Computed values

With DFT (r2SCAN), we obtain for YGePo (P21/m) (no spin) a volume of 27.1 Å³ per atom.

With DFT (r2SCAN), we obtain for SrRe2O7 (C2/c) (nonmagnetic calculation) an energy of formation of -2.08 eV per atom.

In the lab, CuFeO2 (R-3m) shows a volume of 11.41 Å³/atom (diffraction). With hybrid DFT (HSE06), we obtain for copper(I) ferrite (Pnma) a volume of 13.4 Å³ per atom.

Calculations on AgSn2Bi3 (P2_1/m) with r2SCAN+rVV10 yield a volume of 30.3 Å³ per atom.

Calculations on Co3SnSi (P4/nmm) with DFT (r2SCAN) yield a density of 7.83 g/cm³, an energy above competing phases of 72 meV/atom, a cohesive energy of 4.54 eV/atom and a states at Fermi level of 0.54 per eV per atom.

With DFT (r2SCAN), we obtain for Cu2ScAlCr8S16 (P-4m2) a largest atomic moment of 2.78 μB, a magnetisation of 0.00 T and a lead of parallel spins over the best other order of -2 meV per magnetic atom.

Calculations on HfAg3 (Pmmn) with DFT (r2SCAN) yield an energy of formation of 0.03 eV per atom.

Calculations on BaAu3GaS4 (Pnna) with DFT (r2SCAN) yield a density of 6.50 g/cm³, an energy above competing phases of 45 meV/atom and a cohesive energy of 3.84 eV/atom.

With DFT (r2SCAN), we obtain for MnGeSi2N5 (P2_1/m) an energy of formation of -0.80 eV per atom.

Calculations on FeScTaO5 (Cmc2_1) with r2SCAN+U yield a largest atomic moment of 3.39 μB, a magnetisation of 0.00 T and a lead of parallel spins over the best other order of -9 meV per magnetic atom.

Calculations on the (210) surface of NaFeAlH6 (F-43m) (no spin) with DFT (r2SCAN) yield an ionization potential of 3.56 eV.

With DFT (r2SCAN), we obtain for BaCaNi3Ge2 (Pmma) a density of 5.91 g/cm³, an energy above competing phases of 44 meV/atom, a cohesive energy of 4.13 eV/atom and a states at Fermi level of 0.53 per eV per atom.

Calculations on CoNi5Si3 (Amm2) (double counting: fixed, bands: r2scan, kelvin: 600) with r2SCAN+DMFT at 600 K with a fixed double counting, paramagnetic yield a paramagnet's gap by DMFT of 0.0 eV, an electronic heat capacity coefficient γ by DMFT, per formula unit of 7.5 mJ/(mol K²), a paramagnet's largest lasting local moment along one axis by DMFT of 0.16 μB and a largest instantaneous local moment along one axis by DMFT of 1.34 μB.

Calculations on ZrRe6B3 (P63mc) with DFT (r2SCAN) yield a bulk modulus of 331 GPa.

With DFT (r2SCAN), we obtain for FeScGaIrO6 (P31m) a volume of 10.9 Å³ per atom.

Calculations on copper(II) metaborate (I-4) (double counting: following, bands: r2scan, kelvin: 600) with r2SCAN+DMFT at 600 K with no U on the anions yield a magnetic ions' share of the states at the poorer edge of the gap by DMFT, taken as 0 if there is no gap or a wide band sets it of 41 %.

With r2SCAN+U, we obtain for Ca3TiO4 (R-3m) a shear modulus of 83 GPa and a Young's modulus of 204 GPa.

Calculations on SrCeEuYBi2Au2O12 (P1) with DFT (r2SCAN) yield a volume of 14.7 Å³ per atom.

Calculations on Ni2Sb2Se5 (Cmc2_1) with r2SCAN+rVV10 yield a largest atomic moment of 1.22 μB, a magnetisation of 0.00 T and a lead of parallel spins over the best other order of -121 meV per magnetic atom.

With DFT (r2SCAN), we obtain for Lu2MoO5 (P2/m) a computed least direct gap of 0.89 eV.

Calculations on Sc2In2N3 (R-3m) with DFT (r2SCAN) yield a net moment of 0.00 μB per atom.

With DFT (r2SCAN), we obtain for NaCaAs (P-62m) an energy of formation of -1.03 eV per atom.

With hybrid DFT (HSE06), we obtain for Y3Si6N11 (P4bm) a computed least direct gap of 4.34 eV.

With r2SCAN+rVV10, we obtain for Sn4As2Se (R3m) an energy of formation of -0.15 eV per atom.